{"formula": "Cd2Si(P2O7)2", "sg": "C2/c", "xc": "hybrid DFT (HSE06)", "calculated minimum direct band gap [eV]": 6.26, "calculated Eg (with SOC) [eV]": 6.19}
{"formula": "Zn8Al15CrO32", "sg": "R-3m", "xc": "r²SCANh", "density [g/cc]": 4.71, "energy relative to competing phases [meV per atom]": 1}
{"formula": "perovskite calcium titanate", "sg": "Pnma", "case": "ion: H, by: interstitial, directions: 3", "xc": "r²SCAN (on a learned potential's structures, which DFT didn't relax again where its forces were small, with any size correction from that potential's own relaxations)", "activation barrier for interstitial hydrogen migration in three dimensions [eV]": 0.458}
{"formula": "Cr4OsGaC2", "sg": "Pmmn", "case": "non-spin-polarized", "xc": "DFT (r2SCAN)", "volume [Å³ per atom]": 10.8}
{"formula": "Ga2TeSe2", "sg": "I41md", "xc": "r²SCAN+rVV10", "calculated energy band gap [eV]": 2.02}
{"formula": "Ca8La8Co7PdNb8O48", "sg": "P1", "xc": "r²SCAN+U", "maximum local magnetic moment [Bohr magnetons]": 2.61, "magnetization [T]": 0.03, "energy advantage of parallel spin alignment over the best alternative arrangement [meV per magnetic atom]": -5}
{"formula": "HfTeS", "sg": "P3m1", "xc": "r²SCAN+rVV10", "volume [Å³ per atom]": 26.6}
{"formula": "wurtzite magnesium telluride", "xc": "r²SCAN+rVV10", "shear modulus of elasticity [GPa]": 13, "modulus of elasticity [GPa]": 34}
{"formula": "barium trimolybdate", "sg": "P21/c", "xc": "DFT (r2SCAN)", "calculated energy band gap [eV]": 2.75}
{"formula": "In4Sb3As(110) surface", "sg": "P-43m", "xc": "r²SCAN+rVV10", "electron affinity (semilocal DFT) [eV]": 4.59, "semilocal ionisation potential IP = E_vac − EV [eV]": 4.74}
{"formula": "LiFeGe2O6", "sg": "C2/c", "measured": "LiFeGe2O6 (P21/c): ordered moment = 4.48 μB (for Fe, at 1.5 K, by neutron diffraction)", "xc": "r²SCAN+U", "maximum local magnetic moment [Bohr magnetons]": 3.98, "magnetization [T]": 0.00, "energy advantage of parallel spin alignment over the best alternative arrangement [meV per magnetic atom]": -10}
{"formula": "CoRu", "sg": "Pmma", "case": "dilute solid solution of vanadium", "xc": "DFT (r2SCAN)", "vanadium heat of solution [eV]": -1.06, "V solution enthalpy at saturation [eV]": -0.29, "relaxation volume of the V solute [Å3]": 2.1}
{"formula": "Sr3TeO6", "sg": "P21/c", "xc": "DFT (r2SCAN)", "high-frequency dielectric constant ε∞ (r2SCAN)": 3.39}
{"formula": "MnRh6Zn5", "sg": "Cmmm", "xc": "DFT (r2SCAN)", "average formation energy E_f for a vacancy set [eV]": 1.54}
{"formula": "SrPd5", "sg": "P6/mmm", "xc": "DFT (r2SCAN)", "magnetic moment per atom [Bohr magnetons per atom]": 0.00}
{"formula": "layered Li2MnO3", "sg": "C2/m", "measured": "band gap = 2.17 eV (powder, diffuse reflectance)", "xc": "hybrid DFT (HSE06)", "calculated minimum direct band gap [eV]": 4.19}
{"formula": "Pb4SnTeS4", "sg": "R3m", "xc": "the study of doping limits (r²SCAN, against HSE06's band edges)", "n-type dopability limit below the conduction-band minimum (CBM) [eV]": 0.159, "p-type Fermi level limit above Ev [eV]": -0.03}
{"formula": "Tl6PbI8", "sg": "Fm-3m", "xc": "hybrid DFT (HSE06)", "calculated energy band gap [eV]": 2.66}
{"formula": "Ba3SrTa2O9", "sg": "P63/mmc", "xc": "hybrid DFT (HSE06)", "calculated energy band gap [eV]": 5.49}
{"formula": "Ge23O44(CO4)", "sg": "C2", "case": "compare: mixture", "xc": "LDA against the same mixture relaxed again", "energy above the competing phase assemblage in the local-density approximation [meV per atom]": 151}
{"formula": "PaC", "sg": "Fm-3m", "xc": "DFT (r2SCAN)", "volume [Å³ per atom]": 16.4}
{"formula": "Nb5W2", "sg": "I4/mmm", "xc": "DFT (r2SCAN)", "density [g/cc]": 11.42, "energy relative to competing phases [meV per atom]": 19, "atomisation energy per atom [eV per atom]": 6.89, "electronic DOS g(EF) [per eV per atom]": 0.97}
{"formula": "ScSbSe", "sg": "P4/nmm", "xc": "DFT (r2SCAN)", "volume [Å³ per atom]": 23.1}
{"formula": "TiGeTe4", "sg": "Cmc21", "xc": "hybrid DFT (HSE06)", "calculated minimum direct band gap [eV]": 0.75, "calculated Eg (with SOC) [eV]": 0.47}